Calculated properties

LaLuO3 (lanthanum lutetium oxide) (P3m1, trigonal) was studied in SevenNet-0 (machine-learned potential), where its lowest ω_opt(Γ) (< 0 if imaginary) equals 88.93 1/cm.
Within r²SCAN+rVV10, 1T-palladium ditelluride is found to have a lowest ω_opt(Γ) (< 0 if imaginary) of 72.49 1/cm.
δ′-NbN (P63/mmc) (-1% uniaxial strain along [0001]) was studied in PET-OMAD-S (machine-learned potential), where its lowest ω_opt(Γ) (< 0 if imaginary) equals 181.8 1/cm.
Within WC, AgCuPdBi (F-43m, cubic) is found to have a lowest ω_opt(Γ) (< 0 if imaginary) of 93.00 1/cm.
La2PtAlSn2 (Imm2, orthorhombic) was studied in PBE, where its lowest ω_opt(Γ) (< 0 if imaginary) equals -29.92 1/cm.
Within PBE, Li2SbNbO6 (R-3, rhombohedral) is found to have a lowest ω_opt(Γ) (< 0 if imaginary) of 103.2 1/cm.
Within PBEsol, chalcopyrite AgGaS2 (I-42d) is found to have a lowest ω_opt(Γ) (< 0 if imaginary) of 34.96 1/cm.
Within PBEsol, rutile germania (P4_2/mnm, tetragonal) ((001) biaxial strain, ε = +2.4%) is found to have a lowest ω_opt(Γ) (< 0 if imaginary) of 158.9 1/cm, a one-third of the trace of the high-frequency dielectric tensor of 4.497 and a n_avg (long-wavelength limit, mean over directions) of 2.121. In the lab, unstrained GeO2 (P42/mnm) shows an electronic permittivity of 4.1 (in the basal plane). In the lab, unstrained GeO2 (tetragonal, rutile, P42/mnm) shows a refractive index of 2.05.
InAlPAs (R3m, rhombohedral) was studied in optB88-vdW, where its lowest ω_opt(Γ) (< 0 if imaginary) equals 65.70 1/cm.
Within PET-OMAD-S (machine-learned potential), a sheet of SnPtSe4 (+1% biaxial strain in its plane) is found to have a lowest ω_opt(Γ) (< 0 if imaginary) of 72.24 1/cm.
ordered Si0.375Ge0.625 (Pmm2, orthorhombic) ((100) biaxial strain, ε = -0.75%) was studied in r2SCAN, where its lowest ω_opt(Γ) (< 0 if imaginary) equals 89.29 1/cm.
Within MACE-MPA-0 (machine-learned potential), Al5NP2As2 (R3m) is found to have a lowest ω_opt(Γ) (< 0 if imaginary) of 54.66 1/cm.
Within PET-OMat-S (machine-learned potential), RuCoNi3Al5 (Amm2, orthorhombic) is found to have a lowest ω_opt(Γ) (< 0 if imaginary) of 82.55 1/cm.
ordered In0.25Ga0.75As (P-4m2, tetragonal) (in the unit cell of InGa3P4) was studied in PBEsol, where its lowest ω_opt(Γ) (< 0 if imaginary) equals 30.93 1/cm.
Within MACE-MPA-0+D3(BJ) (machine-learned potential), ZrS3 (P21/m) (-2% biaxial strain in the (001) plane) is found to have a lowest ω_opt(Γ) (< 0 if imaginary) of 64.79 1/cm.
SC16 gallium(III) arsenide (Pa-3, cubic) was studied in GFN1-xTB (tight binding), where its lowest ω_opt(Γ) (< 0 if imaginary) equals 52.46 1/cm.
Within PBEsol, SrCaPI (Pmm2, orthorhombic) (pressure: 4.5 GPa) is found to have a lowest ω_opt(Γ) (< 0 if imaginary) of -58.67 1/cm.
Within CHGNet 0.3.0 (machine-learned potential), c-boron nitride (under uniaxial strain of -1.5% in the [111] direction) is found to have a lowest ω_opt(Γ) (< 0 if imaginary) of 754.1 1/cm.
Within SevenNet-0+D3(BJ) (machine-learned potential), LaScO3 (lanthanum scandate) (I4/mcm, tetragonal) is found to have a lowest ω_opt(Γ) (< 0 if imaginary) of -169.6 1/cm.
ordered Cd0.5Hg0.5Te (P3m1, trigonal) (ε = +1% along [11-20], all other strain components zero) was studied in PET-OMAD-S (machine-learned potential), where its lowest ω_opt(Γ) (< 0 if imaginary) equals 19.77 1/cm.
2H-WS2 (P63/mmc) (+1.5% biaxial strain in the (0001) plane) was studied in rVV10, where its lowest ω_opt(Γ) (< 0 if imaginary) equals 23.51 1/cm.
MgTe (magnesium telluride) (P6_3mc, hexagonal) (under uniaxial strain of +1% in the [11-20] direction) was studied in PBEsol, where its lowest ω_opt(Γ) (< 0 if imaginary) equals 28.42 1/cm and its one-third of the trace of the high-frequency dielectric tensor equals 5.586.
Within EAM (force field), β-nickel monoaluminide (under uniaxial strain of -2% in the [111] direction) is found to have a lowest ω_opt(Γ) (< 0 if imaginary) of 319.5 1/cm.
ScPb2TaO6 (Amm2, orthorhombic) (under uniaxial strain of -0.5% in the [001] direction) was studied in PBEsol, where its lowest ω_opt(Γ) (< 0 if imaginary) equals 43.30 1/cm.
ordered FeSe0.5S0.5 (Pmc2_1, orthorhombic) was studied in LDA, where its lowest ω_opt(Γ) (< 0 if imaginary) equals 111.0 1/cm.
Within rigid-ion Morse (force field), MgAl2SnO6 (R32, rhombohedral) is found to have a lowest ω_opt(Γ) (< 0 if imaginary) of -191.3 1/cm.
Within PBEsol, a 2D sheet of H2MnO2 (remark: doubtful) is found to have a lowest ω_opt(Γ) (< 0 if imaginary) of 200.5 1/cm.
Within PET-MAD-S 1.6+D3(BJ) (machine-learned potential), PtS2 (P-3m1) (-1% biaxial strain in the (0001) plane) (remark: doubtful: it relaxed to a cell whose proportions differ from the given one's by over 8%) is found to have a lowest ω_opt(Γ) (< 0 if imaginary) of 305.2 1/cm.
W2MoS6 (P3m1) (+1.5% biaxial strain in the (0001) plane) was studied in PET-MAD-S 1.6+D3(BJ) (machine-learned potential), where its lowest ω_opt(Γ) (< 0 if imaginary) equals 22.63 1/cm.
Within PBEsol, CaCuP (P6_3/mmc, hexagonal) (under uniaxial strain of +3% in the [0001] direction) is found to have a lowest ω_opt(Γ) (< 0 if imaginary) of 95.11 1/cm.
Ga4Al2SbAs5 (P3m1, trigonal) was studied in GFN1-xTB (tight binding), where its lowest ω_opt(Γ) (< 0 if imaginary) equals 22.13 1/cm.
Ni12LiAl3 (P4/mmm, tetragonal) was studied in PET-OMat-S (machine-learned potential), where its lowest ω_opt(Γ) (< 0 if imaginary) equals 87.15 1/cm.